NiAl3V4O16 (space group P1) / r²SCAN+U / energy to create one oxygen vacancy on a crystal facet 0.14 eV
Ni3SiTe5 (space group P31m) / DFT-LDA / net magnetic moment μ 0.00 μ_B/atom
VS2 (space group P-3m1) / rev-vdW-DF2 / net magnetic moment μ 0.00 μ_B/atom
NaSr2BiTe (space group P4/nmm) / hybrid DFT (HSE06) / calculated VBM–CBM gap 1.09 eV
Ru2Zr8N5(001) slab (space group P4/nmm) / DFT (r2SCAN) / surface energy 1.33 J m⁻²
AlBeLuO4 (space group Pnma) / DFT (r2SCAN) / shear modulus 98 GPa / E-modulus 253 GPa
IrBa2O4 (space group C2/c) / DFT (r2SCAN) (remark: the magnetic order is undecided) / largest atom-resolved magnetic moment 0.17 μ_B / spontaneous magnetization 0.03 T / magnitude of the spin polarization at the Fermi level 91 % / energy gain of the FM state over the most stable alternative spin configuration 4 meV per magnetic atom; vs experiment: IrBa2O4 (I4/mmm): ordered moment = 0.34 μB (for Ir, muon spin rotation)
RbAgHfTe2S (space group P21/m), (100) surface / DFT (r2SCAN) / surface energy 0.32 J m⁻²
FeCo4La2Sr3O15 (space group R3m) / DFT (r2SCAN) / mean atomic volume 11.1 Å3/atom
PtNb2Te6(20-1) slab (space group C2/m) / r²SCAN+D4 / surface energy 0.16 J m⁻²
Os3As2S4 (space group P21/c) / hybrid DFT (HSE06) / calculated VBM–CBM gap 1.39 eV
MoO3(11-20) slab (space group R3c) / DFT (r2SCAN) / IP 8.44 eV; vs experiment: MoO3 (Pnma): ionisation energy = 9.5 eV
PdGa2Ir3O12 (space group Cmmm) / DFT (r2SCAN) / bulk modulus B 241 GPa
CoOs2Au2Al4 (space group Cmcm), (010) surface, no spin / DFT (r2SCAN) / WF 5.20 eV
Hf6BaN8 (space group P2/m) / r²SCAN+rVV10 / volumetric mass density 10.42 g cm⁻³ / E_compound − E_competing phases 24 meV/atom / E_coh 7.24 eV per atom / N(EF) 0.17 per eV per atom
SiAsH (space group P3m1), (10-13) surface / DFT (r2SCAN) (remark: may be polar) / surface energy 0.53 J m⁻²
Sm2Pr3Ge3(10-12) slab (space group P63/mcm) / DFT (PBEsol) / WF 3.21 eV
Bi3Sr6O (space group Cmc21) / r²SCAN+rVV10 / mean atomic volume 39.1 Å3/atom
CaNaHO (space group Pm) / r²SCAN+rVV10 / shear modulus 44 GPa / E-modulus 104 GPa
Sr12Na4K2O15 (space group P-3m1) / vdW-DF-cx / heat of formation -2.42 eV per atom
Rh2Pt4Pd9Cs2Te30 (space group Cm) / r²SCAN+rVV10 / mean atomic volume 26.5 Å3/atom
Cs4CaH4S (space group I4/m) / r²SCAN+rVV10 / calculated VBM–CBM gap 3.09 eV
BaLuCuS3 (space group Cmcm), elements: metals / DFT (r2SCAN) (remark: another defect is cheaper) / minimum site-exchange energy of two unlike atoms 2.92 eV
ZrSn2 (space group Fddd), (311) surface / DFT (r2SCAN) / r2SCAN-calculated energy of nondissociative adsorption of H2 -0.43 eV
AlBa2NaO4 (space group P213) / DFT (r2SCAN) / mean atomic volume 17.2 Å3/atom
LaY5W4Sb2O24 (space group P2), (21-1) surface / DFT (PBEsol) / surface energy 0.68 J m⁻²
MnBaO2(01-12) slab (space group P3121), slab: large / the study of adsorption in HSE06 (starting from r²SCAN's structures) / E_ads of CO (HSE06) -0.15 eV
Ru3Ba2O10 (space group C2/m) / DFT (r2SCAN) / heat of formation -1.70 eV per atom
FeIrSn (space group F-43m) / DFT (r2SCAN) / mean atomic volume 18.5 Å3/atom
Li2In2W3TeO16 (space group P2) / DD-r²SCANH with spin-orbit coupling / calculated VBM–CBM gap 5.49 eV
SnOs2Dy2 (space group C2/c) / DFT (PBEsol) / shear modulus 43 GPa / E-modulus 116 GPa
CaNdAlO4 (space group I4mm) / DFT (r2SCAN) / mean atomic volume 11.7 Å3/atom